Computed values

| Compound | Symmetry | System | Method | Remark | Result | lab value |
|---|---|---|---|---|---|---|
| PbGe2Si3C3Sn3 | Cm | - | DFT-r2SCAN | - | mass per unit volume 5.759 g/cm³; nearest-neighbor distance averaged over all atoms 2.135 Å; length of lattice vector a 17.66 Å; unit-cell parameter b 3.422 Å; lattice constant c 8.241 Å; conventional unit cell angle β 106.2 deg | - |
| PtPdSe3S | P21 | Cl substituting for S, 1 in 4 | DFT-PBEsol | doubtful: it includes the strain energy of another functional's geometry | substitution energy 0.42 eV | - |
| manganese iron indium oxide (MnFeIn4O8) | F-43m, cubic | - | DFT-PBEsol | not the ground state | calculated Eg 0.00 eV | - |
| scandium oxysulphide | I4/mmm, tetragonal | - | DFT-PBEsol | - | average volume per atom 13.8 Å³ per atom | Sc2O2S (P63/mmc): volume 13.43 Å³/atom (diffraction) |
| L12 PtFe3 | - | - | DFT-r2SCAN | - | density of electronic states g(E) within roughly 0.2 eV on either side of the Fermi level 0.937 states/eV per atom; spin polarization near the Fermi level -69.91 %; largest single-site spin moment (m_max) 2.975 Bohr magnetons | ordered moment 2.7 μB (for Fe) |
| HfSiO4 | P21 | Al substituting for Si (site 1 of 2), 1 in 4 | DFT-HSE06 | - | calculated largest gap near EF 5.374 eV; calculated energy gap between occupied and unoccupied states 0.412 eV; total spin moment per cell 1 Bohr magnetons; largest single-site spin moment (m_max) 0.246 Bohr magnetons | undoped HfSiO4 (amorphous): band gap 6.0 eV |
| magnesium tin sulfide (MgSnS2) | P4/mmm, tetragonal | (1 1 0) surface plane, 8.4 Å film | DFT-PBE | doubtful | density of electronic states g(E) within roughly 0.2 eV on either side of the Fermi level 0.052 states/eV per atom | - |
| TiIrO4 | Cmmm | neutral H interstitial, 24-atom cell, from the pure elements | DFT-PBEsol | - | formation enthalpy -0.50 eV | - |